First-principles data

- NiV2Se6 [C2/m], sheet, 1 layer thick: vdW-DF-cx work function Φ 5.23 eV
- (110) Pt2Au surface [I4/mmm], d_slab = 9.9 Å: MACE-MPA-0 (machine-learned potential) specific surface energy 1.55 J m⁻²
- gamma-Ba4Ta2O9 [P63/m], Rb-on-Ba substitution (Rb_Ba) (site 3 of 3), 1 out of 8: DFT-PBEsol energy of substitution 4.19 eV
- (001) Mg2La3In4 surface [C2/m], d_slab = 17.2 Å: DFT-PBEsol specific surface energy 0.78 J m⁻²
- (0001) TaZn3 surface [P63/mmc], d_slab = 11.1 Å: DFT (LDA) density of states within about 0.2 eV of the Fermi energy 0.642 states/eV per atom
- RbCO2 [Pbam]: DFT-PBEsol volume 15.9 Å3/atom; vs measured: volume 16.09 Å³/atom (diffraction)
- Ti4BiN2S [P-6m2], neutral Ti-on-Bi antisite defect (Ti_Bi), supercell size: 32 atoms: DFT-HSE06 density of states within about 0.4 eV of the Fermi energy 0.386 states/eV per atom
- MnCo2CSn [P4/mmm], Ni substituting for Co, 1 in 12: DFT-PBEsol (remark: doubtful) cell length a 3.804 Å, unit cell dimension c 3.810 Å, average distance from the impurity site to the 2 nearest atoms 1.909 Å, volume change per atom 0.194 %
- CaY2AlO [P4/mmm], neutral O vacancy (V_O), 30-atom host supercell, chemical potentials taken from the elemental phases: SevenNet-0 (machine-learned potential) formation enthalpy 7.03 eV
- GaAl3N4 [P21], In-on-Ga substitution (In_Ga), 1 out of 4: DFT-HSE06 (remark: doubtful: it includes the strain energy of another functional's geometry) energy of substitution 1.68 eV
- CrRu3 [P63/mmc]: DFT-HSE06 density of states within about 0.2 eV of the Fermi energy 0.754 states/eV per atom
- (110) Ga2NP surface [Pmc21], d_slab = 15.2 Å: DFT-r2SCAN ionization potential (IP) 5.43 eV
- Ca2CoTeO6 [P21/c], In-on-Ca substitution (In_Ca), 1 out of 8: r2SCAN+rVV10 (remark: doubtful: it includes the strain energy of another functional's geometry) energy of substitution 4.97 eV
- V3AlC2 [P63/mmc], neutral vanadium-on-Al antisite defect, supercell size: 48 atoms: DFT-HSE06 density of states within about 0.4 eV of the Fermi energy 0.372 states/eV per atom
- Ag3O [P-31m]: DFT-PBEsol density of states within about 0.4 eV of the Fermi energy 0.223 states/eV per atom
- Pb3SnS2Se2 [Cmmm], neutral Se vacancy (V_Se), supercell size: 32 atoms: DFT-HSE06 theoretical energy of the lowest unoccupied state relative to the highest occupied state 0.049 eV